Formula & Symmetry & System & Theory & Remark & Result & expt. \\
\hline
MgZr3N4 & No. 139 & - & OFR2 & - & mean density of states in a window of roughly ±0.2 eV centred on E_F 0.222 states/eV per atom & - \\
Sn2HfSiO6 & No. 146 & -2% biaxial strain parallel to (0001) & r2SCAN+rVV10 & - & calculated band gap 2.08 eV & - \\
2H-YCuO2 & P63/mmc & +1.6% uniaxial strain along [0001], other dimensions held & DD-RSH-CAM & - & calculated band gap 5.04 eV & unstrained YCuO2 (phase not stated): optical gap = 3.5 eV \\
PtNi2Ge4 & No. 166 & - & r2SCAN meta-GGA & - & lowest optical-branch frequency at the BZ center (negative for an imaginary mode) 62.73 cm⁻¹ & - \\
IrPd5As & No. 123 & - & r2SCAN meta-GGA & - & net spin moment 0.26 Bohr magnetons per atom & - \\
rock-salt ZnS & Fm-3m & - & TM & - & mean density of states in a window of roughly ±0.2 eV centred on E_F 0.160 states/eV per atom; average v_F 3.019 10⁵ m/s & - \\
GaAl2Sb3 & Cmc21 & - & r2SCAN meta-GGA & - & lowest optical-branch frequency at the BZ center (negative for an imaginary mode) 45.59 cm⁻¹; average lattice thermal conductivity at 300 K 31.79 W m-1 K-1; isotopically pure lattice thermal conductivity κ_pure at 300 K, averaged over x, y and z 32.41 W m-1 K-1 & - \\
SrO (strontium oxide) & No. 194 & - & r2SCAN+SOC & - & average volume per atom 20.3 A^3/atom & SrO (Fm-3m): volume = 17.01 Å³/atom (diffraction) \\
MoNbPd4 & Pmmm & - & PET-OMAD-S (machine-learned potential) & - & average volume per atom 14.9 A^3/atom & - \\
LiMn3S4F2 & No. 164 & uniaxial [11-20] strain of -2% & r2SCAN+rVV10 & - & cell length a 3.402 Å; c lattice constant 15.92 Å; ρ_calc 3.571 g/cc; average nearest-neighbor distance ⟨d_NN⟩ 2.299 Å; minimum first-shell distance around S 2.336 Å; maximum distance from S to its first-shell neighbors 2.574 Å & - \\
LuTe & P-6m2 & on the lattice of ZrTe & DFT-LDA & without LO-TO splitting & highest optical phonon frequency at Γ 207 cm⁻¹ & - \\
PtIr3 & No. 65 & - & DFT-LDA & - & mean density of states in a window of roughly ±0.2 eV centred on E_F 1.173 states/eV per atom; average v_F 4.694 10⁵ m/s & - \\